Y4NiRh3BiTe3 (space group R3m), temperature: 300 by derived from AMSET without the carriers' screening of phonons (r²SCAN's bands fitted to HSE06's, with spin-orbit coupling), and from the phonons' Boltzmann equation (r²SCAN+rVV10) → figure of merit zT at 600 K and optimal hole doping, with κ_l scaled from its 300 K value 0.57
HfTaZnGa4Ge (space group P2), (10-1) surface by r2SCAN → surface energy γ 1.41 J/m2
Dy9S8F11 (space group P63/mmc), (0001) surface by r²SCAN+rVV10 → surface energy γ 1.08 J/m2
Zr3GeO (space group Cmcm), (010) surface by r2SCAN → surface energy γ 1.61 J/m2
Mo4C15O4N3Cl8 (space group Amm2) by r²SCAN, from the optical spectrum → plasma frequency of the Drude term 3.29 eV
Ag4Mn3PdO6 (space group C2/m) by r2SCAN → bulk elastic modulus 134 GPa
Re3ON (space group R-3m) by r2SCAN → magnetic moment 0.00 μ_B/atom
Mn2FeGa (space group Imm2) by r²SCAN+DMFT at 600 K with a fixed double counting → visible light transmittance of a 10 nm metal film (DMFT) 22 %, energy gap of the paramagnetic phase in the DMFT optical-response calculation 0.0 eV, optical spectral weight ratio SW_DMFT/SW_band (0.5 eV cutoff) 60 %, DMFT absorption coefficient at 5000 nm 24.4 per μm, DMFT reflectance at 5000 nm 81 %, solar-weighted absorptance of a smooth, flat surface from dynamical mean-field theory 39 %
Tm2BeB3C2 (space group Pmc21) by r²SCAN, quasi-harmonic to first order → α_V/3 at 300 K (r2SCAN) 6.7 10⁻⁶/K, mean α_L (r²SCAN, 300–1000 K) 8.5 10⁻⁶/K, average Grüneisen parameter at 300 K (r2SCAN) 1.31
pilsenite (Bi4Te3) by HSE06 with spin-orbit coupling → E_g (HSE06+SOC) 0.00 eV, topologically nontrivial band gap calculated with HSE06 0.00 eV
MgPd5Te2 (space group I4/mmm) by PBEsol → ρ 8.80 g/cc, formation energy ΔE_cp relative to the most competing phases 36 meV/atom, N(E_F) 0.63 per eV per atom
Hg2SnS4 (space group I-42m) by r²SCAN+rVV10 → modulus of rigidity (G) 12 GPa, E 32 GPa
CaPb3Te4 (space group Pm-3m), temperature: 600, bands: hse06, carriers: holes, doping: 19 by perturbation theory (r²SCAN) → clamped-ion permittivity ε_∞ used for AMSET transport calculations 18.0
LaThSbS (space group R3m) by r2SCAN → ρ 7.55 g/cc, formation energy ΔE_cp relative to the most competing phases 50 meV/atom, atomisation energy per atom 5.57 eV atom⁻¹, N(E_F) 0.30 per eV per atom
WO3 (tungsten trioxide) (space group P21/c) by r2SCAN → ε(0) 54.8 [experiment: WO3 (monoclinic, P21/c): static permittivity 1000 (298 K, approximate value)]
CaBe2Ge2 (space group P4/nmm) by r2SCAN → volume per atom 15.8 A^3/atom [experiment: volume 16.03 Å³/atom (diffraction)]
AgZnSiTe3 (space group P21/c) by r2SCAN → formation energy -0.23 eV atom⁻¹
KLiHfO3 (space group Cmcm) by r²SCANh, of the electrons alone, at long wavelengths → linear birefringence 0.117, index of refraction 1.725
Cu9Zn7Ga2 (space group P-31m) by r²SCAN, from the optical spectrum → plasma frequency of the Drude term 8.61 eV
Cu2BeSiS4 (space group I-42m) by r2SCAN → modulus of rigidity (G) 45 GPa, E 117 GPa
Ga2AlN3 (space group P3m1) by r²SCAN, from the elastic constants → v_L (polycrystal) 8.30 km/s, shear-wave speed in the polycrystal 4.76 km/s, elastic Debye temperature 695 K
PbBiAuS3 (space group R3m) by HSE06 → calculated E_gap 1.29 eV
Pb4GeTe5 (space group R3m) by HSE06 → calculated E_gap 1.14 eV
ZnCrO4 (zinc chromate) (space group Cmcm) by r2SCAN → ρ 4.21 g/cc, formation energy ΔE_cp relative to the most competing phases -44 meV/atom, atomisation energy per atom 4.49 eV atom⁻¹
CdHfN2 (space group R-3m) by r2SCAN → volume per atom 12.7 A^3/atom
KSi2As3 (space group C2/c) by r2SCAN → bulk elastic modulus 38 GPa
chalcopyrite BeGeAs2 by HSE06 → calculated E_gap 1.28 eV
Ga2PSe (space group P3m1) by r²SCAN+rVV10 → ρ 4.65 g/cc, formation energy ΔE_cp relative to the most competing phases 23 meV/atom, atomisation energy per atom 3.65 eV atom⁻¹
CsHo2Te3 (space group R3m) by PBEsol, from the Fermi surface → ⟨ω_p⟩ 2.77 eV
SnAs2S2 (space group R-3m) by r²SCAN+rVV10 → atomisation energy per atom 3.45 eV atom⁻¹, N(E_F) 0.087 per eV per atom
tungsten aluminum boride MAB phase, (150) surface by PBEsol → vacuum work function 4.63 eV
Mg2TiO3 (space group R-3m), (01-18) surface by r2SCAN → surface energy γ 1.34 J/m2